DFT results

[HSE06] VNiIrPt (space group Pmmm): net moment = 0.6 μB per atom
[AM05] Ga2AlP2Sb (space group I-4m2), at 1.5 GPa: theoretical band gap = 0.5 eV
[r²SCAN] TaRu5Si4 (space group P4/mmm), +0.75% biaxial strain in the (110) plane: lowest optical phonon at the zone centre (negative if imaginary) = 13.79 cm⁻¹
[PET-OMAD-S (machine-learned potential)] ordered Hg0.5Zn0.5SnAs2 (space group I-4): energy of formation = -0.1 eV per atom
[PBEsol on HSE06 bands + spin-orbit coupling] 2H-stannic sulfide (space group P-3m1): electron mobility at 300 K (mean over directions) = 53.44 cm²/(V s), electron mobility at 300 K (in the basal plane) = 63.32 cm²/(V s), electron mobility at 300 K (along c) = 33.68 cm²/(V s) [lab value: electron mobility 18 cm²/(V s) (Hall mobility, n-type), electron mobility 50 cm²/(V s) (single crystal)]
[GGA-PBEsol] NiPtAl2 (space group I-4m2) (remark: without LO-TO splitting): top optical phonon = 375 cm⁻¹
[LDA+U] PbTiO3 (space group Imma): volume = 13 Å³ per atom [lab value: PbTiO3 (P4mm): volume 12.67 Å³/atom (158 K, diffraction)]
[PET-OMat-S (machine-learned potential)] V2MnFeRu4 (space group I4/mmm): lowest optical phonon at the zone centre (negative if imaginary) = 76.86 cm⁻¹
[GGA-PBEsol] ordered Mg0.2Cd0.8S0.4Se0.6 (space group Imm2): hole mass (harmonic mean over directions) = 0.276 m_e
[GGA-PBEsol] CaHfCu2 (space group P4/mmm): volume = 19 Å³ per atom
[GGA-PBEsol] ScKTe2 (space group R3m) (remark: without LO-TO splitting): top optical phonon = 241 cm⁻¹
[r²SCAN+rVV10] Hf3Ru2Cu (space group P4/mmm): density of states within about 0.2 eV of the Fermi level = 0.486 states/eV per atom
[mBEEF] VTe2 (space group P-3m1), +1.2% shear strain between [1-100] and [0001] (remark: doubtful: the cells may be in different spin or electronic states, so their differences needn't come from the stated change): density of states within about 0.2 eV of the Fermi level = 0.625 states/eV per atom, mean Fermi velocity = 2.972 10⁵ m/s, spin polarisation near the Fermi level = 65.29 %, largest spin moment on one atom = 1.803 μB
[r²SCAN] Nb2CoNi5 (space group C222): density of states within about 0.4 eV of the Fermi level = 0.754 states/eV per atom, highest zone-centre vibration of the computed cell = 259.1 cm⁻¹, energy of mixing from NbCo3 and NbNi3 in the I4/mmm structure = 21.40 meV/atom
[HSE06] Pb6HgSe3Te4 (space group R3m): theoretical smallest direct gap = 1.176 eV, hole mass (harmonic mean over directions) = 0.237 m_e
[GGA-PBEsol] NiVF6 (space group R-3) (remark: not the ground state): volume = 12 Å³ per atom
[r²SCAN] Pd3In2 (space group I4/mmm): volume = 17 Å³ per atom
[HSE06] Mg2Ga (space group P63/mmc): theoretical band gap = 0.0 eV
[PET-MAD-S 1.6+D3(BJ) (machine-learned potential)] Cu2TiF6 (space group P-31m) (remark: without LO-TO splitting): top optical phonon = 520 cm⁻¹
[PBEsol+SOC] YRhPdZn (space group F-43m) (remark: doubtful: it includes the strain energy of another functional's geometry): energy of formation = -0.6 eV per atom
[PET-OMAD-S (machine-learned potential)] ordered Hf0.5Zr0.5IrAs (space group P-4m2): volume = 19 Å³ per atom
[GLLB-SC] Zr5SiN8 (space group R-3m): mean electron mass = 0.44 electron masses
[PET-MAD-S 1.6 (machine-learned potential)] barium hexafluoroplumbate(IV) (BaPbF6) (space group R-3): shear modulus (Hill average) = 23.15 GPa, Young's modulus (Hill average) = 58.68 GPa, elastic constant C11 = 79.36 GPa, elastic constant C12 = 23.62 GPa, elastic constant C13 = 15.35 GPa, elastic constant C33 = 113.1 GPa
[DD-r²SCANH] YAlO3 (space group Pnma), at 6 GPa: theoretical smallest direct gap = 8.699 eV
[rVV10] VGe2I6 (space group C2/m): bulk modulus = 21 GPa
[SCAN+rVV10] SnPbSi (space group P-3m1): density of states within about 0.2 eV of the Fermi level = 0.185 states/eV per atom
[LAK] Ca3InO (space group Pm-3m), at 4 GPa: volume = 22 Å³ per atom
[PET-OMat-S (machine-learned potential)] Ca2MgNSb (space group P4/mmm): energy of formation = -0.9 eV per atom
[HSE06] ZrPtIn (space group P-62m): volume = 19 Å³ per atom
[RPA@r²SCAN] InAsS4 (space group I-4): energy of formation = -0.4 eV per atom
[MGGAC] Hf2CN4 (space group P-3m1): hole mass (harmonic mean over directions) = 1.423 m_e
[GGA-PBEsol] BeZnSi2SbP3 (space group P1): mean distance from Sb to its 4 nearest neighbours = 2.499 Å